First-principles data

With r²SCAN+rVV10, we obtain for InSnCl3 (Cmc21) an E_f of -1.11 eV per atom.
With GGA-PBEsol, we obtain for RuOsSi2 (Fm-3m) an E_f of -0.57 eV per atom.
Calculations on BaAlSn (P-6m2) with r²SCAN+rVV10 yield a volume per atom of 32.1 Å³ per atom.
With HSE, we obtain for NaMgSb (P4/nmm) a computed Eg (direct) of 1.72 eV.
With r²SCAN+D4, we obtain for PSBr (Ama2) a density of 2.73 g cm⁻³ and a formation energy with respect to competing phases of 34 meV/atom.
Calculations on BiPdNbO5 (Pm) with r²SCAN+rVV10 yield a volume per atom of 14.6 Å³ per atom.
With r²SCAN+rVV10, we obtain for Ca7Hg5O6Br12 (Pm) a magnetic moment of 0.00 μ_B/atom.
Experiment gives Ta3B4 (Immm) a volume of 10.30 Å³/atom (diffraction). With r²SCAN, we obtain for Ta3B4 (Immm) a volume per atom of 10.3 Å³ per atom.